DFT results

We ran r²SCAN+U on Mn2SrF6 [P-31m] and found that its saturation magnetization is 0.85 T.
As measured, Co0.75Mn0.25 (alloy, Fm-3m) has a saturation moment per atom of 0.5 μB (magnetisation). We ran r2SCAN on MnCo3 [I4/mmm] and found that its saturation magnetization is 2.26 T and its spin polarisation P(E_F) is -52 %.
When Zr3TiFe8 [R3m] is calculated with r2SCAN, the saturation magnetization is 0.94 T and the spin polarisation P(E_F) is 4 %.
We ran r²SCAN+U on Re3Cu4CaSr8O24 [Pm-3m] and found that its saturation magnetization is 0.023 T.
We ran r2SCAN on Ca2Co7 [R-3m] and found that its saturation magnetization is 1.02 T and its spin polarisation P(E_F) is -44 %.
We ran r²SCAN+rVV10 on K2Cr2USe6 [C2/m] and found that its saturation magnetization is 0.32 T.
We ran r²SCAN+U on VCrIn2O6 [R3] and found that its saturation magnetization is 0.52 T.
We ran r2SCAN on CuPt6Rh [P4/mmm] and found that its saturation magnetization is 0.24 T and its spin polarisation P(E_F) is -5 %.
When MnLi2NaH6 [R3] is calculated with r2SCAN, the saturation magnetization is 0.26 T.
When Rh3Ni3V2 [Pmmm] is calculated with r2SCAN, the saturation magnetization is 0.066 T and the spin polarisation P(E_F) is -77 %.
We ran r²SCAN+rVV10 on Ag2NaTeCl8 [P2/m] and found that its saturation magnetization is 0.039 T and its spin polarisation P(E_F) is -100 %.
We ran r2SCAN on Fe2Sb3Te [Pm] and found that its saturation magnetization is 0.006 T and its spin polarisation P(E_F) is -23 %.